Calculated properties

* VWP$_2$ (Pmc2$_1$, orthorhombic): PET-MAD-S 1.6 (machine-learned potential) K$_0$ 171 GPa
* IrCo$_4$ (I4/m, tetragonal): PET-OMat-S (machine-learned potential) Voigt–Reuss–Hill shear modulus 96.52 GPa, Young's modulus E in the Hill approximation 234.0 GPa, C$_{11}$ 243.1 GPa, C$_{12}$ 71.70 GPa, C$_{13}$ 96.53 GPa, C$_{33}$ 204.5 GPa
* TaNbGe$_3$As (Cm, monoclinic): PBEsol (remark: without LO-TO splitting) highest Γ-point phonon frequency 268 1/cm
* Cr$_6$N (P$\bar{3}$1m, trigonal): HSE06 calculated E$_g$ 0.00 eV
* SiO$_2$ (silica) (P6$_3$22, hexagonal): r²SCAN volume per atom 15.7 Å3/atom; vs lab value: SiO2 (P3121): volume 12.58 Å³/atom (diffraction)
* Ir$_3$Pb$_2$Al (P4/mmm, tetragonal): PET-OMAD-S (machine-learned potential) ΔH$_f$ 0.10 eV per atom
* Ni$_5$Sb (Cmmm, orthorhombic): HISS N(E) within ~0.4 eV of E$_F$ 0.569 states/eV per atom
* Ti$_3$RuZn$_4$ (P4/mmm, tetragonal): PBEsol (remark: without LO-TO splitting) highest Γ-point phonon frequency 293 1/cm